crystal  space group  measured  method  remark  V/N [Å3/atom]
tetragonal AuPtBaAsSb  P4/nmm  -  PBEsol  -  23.0
orthorhombic SrLi<sub>2</sub>AsH  Cmcm  -  SG4  -  16.7
orthorhombic Cu<sub>2</sub>Co<sub>2</sub>YMg  Imm2  -  PBEsol  -  14.3
Ta4Mo3  R3m  -  EAM (force field)  -  16.9
monoclinic ordered Mg<sub>0.25</sub>Zn<sub>0.75</sub>O  P2<sub>1</sub>/m  -  MACE-MPA-0+D3(BJ) (machine-learned potential)  -  9.8
monoclinic Ca<sub>6</sub>LiNa<sub>2</sub>N<sub>3</sub>Te<sub>3</sub>  C2/m  -  PBEsol  doubtful: it relaxed to a cell whose proportions differ from the given one's by over 8%  21.0
tetragonal SnRaLiNaSe<sub>4</sub>  I-4  -  PBEsol  -  28.4
monoclinic WMo<sub>5</sub>Nb  Pm  -  PBEsol  -  15.7
tetragonal Ni<sub>2</sub>Mo<sub>2</sub>NbTi<sub>7</sub>  I4mm  -  PET-OMat-S (machine-learned potential)  -  15.6
tetragonal MoHf<sub>2</sub>Si<sub>2</sub>  P4/mbm  -  r2SCAN  -  16.6
rhombohedral AgAu<sub>2</sub>RhSc<sub>4</sub>  R-3m  -  SevenNet-0 (machine-learned potential)  -  19.3
TiCo3  P63/mmc  TiCo3 (Pm-3m): volume = 11.38 Å³/atom (diffraction)  EAM (force field)  -  12.6
rhombohedral Ir<sub>3</sub>AlY<sub>2</sub>  R-3m  -  r2SCAN  -  17.9
Ag2AsNaO4  I-42m, tetragonal  -  PBEsol  -  14.9
triclinic Hg<sub>2</sub>MgCaAs<sub>2</sub>  P1  -  MACE-MPA-0 (machine-learned potential)  -  25.1
tetragonal PdW<sub>2</sub>  P4/nmm  -  r2SCAN  -  15.5